Simulation summary

formula	symmetry	case	theory	remark	result	experiment
monoclinic ZrSn₂S₆	C2/m, No. 12	2D form, 1L	LDA	-	IP 6.73 eV	-
In2GaAl3N6	Cm	neutral Ga-on-In antisite (site 1 of 2), 36-atom cell, from the pure elements	PBEsol	-	E_form -1.38 eV	-
4H-stannic sulfide	-	2D form, 3 layers thick	r2SCAN+rVV10	-	computed VBM–CBM gap 1.61 eV	bulk SnS2 (4-layer polytype, P63mc): band gap = 2.22 eV (optical absorption)
alpha-quartz silicon(IV) oxide(0001)	-	5.4 Å thin film	PBE+D3	-	computed smallest valence-to-conduction band gap at the same k-point 3.562 eV	bulk SiO2 (P42/mnm): optical gap = 8.75 eV (single crystal, 290 K, optical absorption threshold)
trigonal NbSiC₂	P3m1, No. 156	Ga_Si center (site 2 of 2), doped with 25% gallium	PBE	-	mean density of states in a window of roughly ±0.4 eV centred on EF 0.276 states/eV per atom	-
monoclinic zinc tungsten oxide(001)	-	5.0 Å thin film	PBE	-	computed VBM–CBM gap 3.84 eV	-
tetragonal lithium indium ditelluride (LiInTe₂)	P4/mmm, No. 123	V_Te⁰ center (next to 4 In and 2 Li), supercell size: 32 atoms	r2SCAN+D3(BJ)+SOC	doubtful	mean density of states in a window of roughly ±0.4 eV centred on EF 0.334 states/eV per atom	-
monoclinic HfSeTe	Cm, No. 8	-	PBE+D3(BJ)	-	average spacing between adjacent layers 6.423 Å	-